DFT results

* Hg3S2Te (C2): PBE+D3(BJ) calculated lowest direct band-gap energy E_dir 0.662 eV
* Ba2ZrPbO6 (P4/mmm): HSE06@PBE calculated lowest direct band-gap energy E_dir 3.100 eV
* galena (PbS) (Fm-3m), -0.5% biaxial strain in the (001) plane: HSE06@PBE calculated lowest direct band-gap energy E_dir 0.821 eV [measured: unstrained PbS (rocksalt, Fm-3m): smallest direct gap 0.41 eV (300 K)]
* MoWSSe3 (P3m1, No. 156): r2SCAN meta-GGA calculated lowest direct band-gap energy E_dir 1.021 eV
* Zn3N2O8 (P2_1/c, No. 14): PBE0@PBE calculated lowest direct band-gap energy E_dir 6.351 eV
* B3 BeTe: GW (G₀W₀@PBE) calculated lowest direct band-gap energy E_dir 4.689 eV [measured: smallest direct gap 4.1 eV (zinc blende, 300 K, optical reflection)]
* ordered Ga0.5Al0.5N (P3m1, No. 156): r2SCAN+rVV10 calculated lowest direct band-gap energy E_dir 3.377 eV
* ordered Sn0.5Si0.5O2 (C2, No. 5), [001] axis strained uniaxially by +3%: DFT (PBE) calculated lowest direct band-gap energy E_dir 2.594 eV
* MgZnO2 (R-3m), +0.5% uniaxial strain along [11-20]: DFT (PBEsol) calculated lowest direct band-gap energy E_dir 2.167 eV [measured: MgZnO2 (alloy, P63mc): band gap 4.5 eV (film)]
* ZrSe2 (Pca2_1, No. 29): HSE06@PBE calculated lowest direct band-gap energy E_dir 1.759 eV [measured: ZrSe2 (P-3m1): smallest direct gap 1.61 eV]
* Ta2LuYO8 (P2, No. 3), biaxially strained by +3% in the (001) plane: DFT (PBEsol) calculated lowest direct band-gap energy E_dir 4.338 eV
* CsGeI2Br (Pmmm, No. 47), +2% equibiaxial strain in (001), other strain components zero: DFT (PBEsol) calculated lowest direct band-gap energy E_dir 1.752 eV